PET-OMat-S (machine-learned potential) gives Sn5PbCa2 in Pmmm, orthorhombic a formation energy per atom of -0.37 eV atom⁻¹.
HSE06 hybrid DFT predicts that ordered Mg2Si0.5Ge0.5 in P4/nmm, tetragonal (2:2 superlattice) has a calculated VBM–CBM gap of 0.53 eV.
PBE+D3(BJ) gives a 2D form of Zn2PBr a lattice parameter a of 3.980 Å, an average nearest-neighbor distance of 2.366 Å and an out-of-plane distance between the outermost atoms of 3.632 Å.
optB88-vdW gives a 2D form of WS2 (bilayer, 180° twist, S on top of S) an electron affinity of 4.13 eV.
GGA-PBE predicts that PdRuNi2Ge2Si2 in Pm (2 + 2 superlattice) has a D_calc of 7.822 g/cc, an average nearest-neighbor distance of 2.379 Å, a lattice parameter a of 6.223 Å, a b-axis lattice constant of 3.169 Å, a cell parameter along the c axis of 11.33 Å and a β (conventional cell) of 90.00 degrees.
GGA-PBEsol predicts that Heusler InMnNi2 has an average volume per atom of 13.2 A^3/atom. In experiments on InMnNi2 (Fm-3m), the volume is 13.96 Å³/atom (diffraction).
HSE06@PBE predicts that a 2D form of WSSe (bilayer, parallel stacking, Se over S) has a calculated VBM–CBM gap of 1.66 eV.
r2SCAN meta-GGA gives NbTaCN in Pmm2, orthorhombic (2:2 superlattice) an electronic DOS in a window of about ±0.4 eV centered on the Fermi energy of 0.474 states/eV per atom.
r2SCAN meta-GGA predicts that Bi2SnInCu2Pd2 in P3m1, trigonal (2:2 superlattice) has a D_calc of 9.951 g/cc, an average nearest-neighbor distance of 2.688 Å, a lattice parameter a of 4.215 Å, a cell parameter along the c axis of 21.50 Å, a mean nearest-neighbour (NN) distance of tin for a coordination number of 6 of 2.762 Å and a mean nearest-neighbour (NN) distance of indium for a coordination number of 6 of 2.763 Å.
WC predicts that hcp Co in P63/mmc has a net magnetic moment μ of 1.55 Bohr magnetons per atom. In the lab, Co (P63/mmc) shows a saturation moment per atom of 1.7 μB (bulk).
GGA-PBEsol predicts that CuNiMnIn in P4/nmm (1 + 1 superlattice) has an average volume per atom of 13.7 A^3/atom.
GGA-PBEsol gives CdMg2As2 in P-4m2, tetragonal an electronic DOS in a window of about ±0.4 eV centered on the Fermi energy of 0.159 states/eV per atom.
r2SCAN+SOC predicts that SnIn3PdCuAu2 in Pmm2, orthorhombic (1:1 superlattice) (remark: doubtful: it includes the strain energy of another functional's geometry) has a formation energy per atom of -0.22 eV atom⁻¹.
GGA-PBEsol predicts that ordered Mg0.5Cd0.5Se in I-42d, tetragonal has a calculated VBM–CBM gap of 1.49 eV.
DFT-LDA gives SiGe in Pmma (2 + 2 superlattice) an average volume per atom of 20.8 A^3/atom.
rVV10 predicts that a 2D form of GaSe (bilayer, one layer rotated by 180°, Se directly above Ga) has an ionization potential of 5.62 eV.
GGA-PBE predicts that Sn2ZnMgSe4 in Pm, monoclinic (2:2 superlattice) has a conduction-band effective mass of 0.29 m_e.
PET-OMat-S (machine-learned potential) gives PdPt3Si2Ge2 in Pm, monoclinic (1:1 superlattice) an average volume per atom of 16.0 A^3/atom.
GGA-PBEsol predicts that Nb2NO in R-3m has an electronic DOS in a window of about ±0.4 eV centered on the Fermi energy of 0.554 states/eV per atom.
r2SCAN+D3(BJ) gives Ag2Th in P6/mmm, hexagonal an electronic DOS in a window of about ±0.4 eV centered on the Fermi energy of 0.617 states/eV per atom.
HSEsol predicts that a 2D form of GaTe (bilayer, one layer rotated by 180°, Te directly above Ga) has a calculated minimum direct band gap of 1.933 eV.
revPBE gives Rb4KNaAu2O2 in P4/mmm (1 + 1 superlattice) a calculated VBM–CBM gap of 0.48 eV.
GGA-PBEsol gives ScInB2O6 in R32 (2 + 2 superlattice) a conduction-band effective mass of 0.62 m_e.
r2SCAN meta-GGA gives a 2D form of B2CTe (bilayer, one layer rotated by 180°, B directly above Te) an electronic DOS in a window of about ±0.2 eV centered on the Fermi energy of 0.228 states/eV per atom.
GGA-PBE predicts that GaAlSc2N4 in P2/m, monoclinic (2:2 superlattice) has a calculated VBM–CBM gap of 0.95 eV.
GGA-PBE predicts that SnPbGe2P2As2 in Cm (1 + 1 superlattice) (remark: doubtful: it includes the strain energy of another functional's geometry) has a formation energy per atom of 0.08 eV atom⁻¹.
SCAN gives SnZrSe2S2 in Cmmm, orthorhombic (3:3 superlattice) an electronic DOS in a window of about ±0.4 eV centered on the Fermi energy of 0.149 states/eV per atom.
PBEsol+D3(BJ) predicts that orthorhombic SiS2 (remark: doubtful: it relaxed to a cell whose proportions differ from the given one's by over 8%) has an average volume per atom of 21.9 A^3/atom. In experiments on it, the volume is 24.65 Å³/atom (diffraction).
r2SCAN meta-GGA predicts that Ti2ZrHfSi2Ge2 in Pm, monoclinic (2:2 superlattice) has a mean nearest-neighbour (NN) distance of hafnium for a coordination number of 6 of 2.738 Å and a mean nearest-neighbour (NN) distance of zirconium for a coordination number of 6 of 2.755 Å.
GGA-PBE predicts that Nb6InMg in P-4m2, tetragonal (2:2 superlattice) (remark: doubtful: it includes the strain energy of another functional's geometry) has a formation energy per atom of 0.15 eV atom⁻¹.
PBE+D3(BJ) gives a 2D form of MoSeTe a formation energy per atom of -0.34 eV atom⁻¹.
GGA-PBEsol gives BiLa2K2Sb in Pmm2, orthorhombic (2:2 superlattice) a mean nearest-neighbour (NN) distance of antimony for a coordination number of 9 of 3.459 Å.